* Al2Ga3InN6 in Cm, #8: PBEsol volume 11.7 Å³ per atom
* WMoS4 in P-6m2: rev-vdW-DF2 volume 17.9 Å³ per atom
* GeSb2SeTe3 in R3m, -1.5% uniaxial strain along [11-20]: rev-vdW-DF2 volume 29.6 Å³ per atom
* CdMnS2 in I-42d, #122: PBE volume 23.3 Å³ per atom
* Cr4S3Se3 in R3, -0.8% uniaxial strain along [0001]: PBEsol volume 17.0 Å³ per atom
* Ba3HfO9Ti2 in Pmm2, #25: MACE-MPA-0 (machine-learned potential) volume 13.9 Å³ per atom
* SSe3Te2Zn6 in P3m1, #156, P = 1.5 GPa: optB88-vdW volume 24.0 Å³ per atom
* CdS2Se2Zn3 in R3m, #160, -1.2% (11-20) biaxial strain: r²SCAN+D3(BJ) volume 21.9 Å³ per atom
* D022 NbNi3: SevenNet-l3i5 (machine-learned potential) volume 12.4 Å³ per atom; vs experiment: volume 12.14 Å³/atom (diffraction)
* MnP-type palladium monosilicide in Pnma, #62, +2.4% (010) biaxial strain: PBEsol volume 14.7 Å³ per atom; vs experiment: unstrained PdSi (Pnma): volume 14.65 Å³/atom (diffraction)
* rock-salt lanthanum monoarsenide: revPBE volume 30.6 Å³ per atom; vs experiment: volume 28.72 Å³/atom (diffraction)
* rock-salt zinc telluride: r²SCAN volume 23.5 Å³ per atom; vs experiment: ZnTe (F-43m): volume 28.22 Å³/atom (diffraction)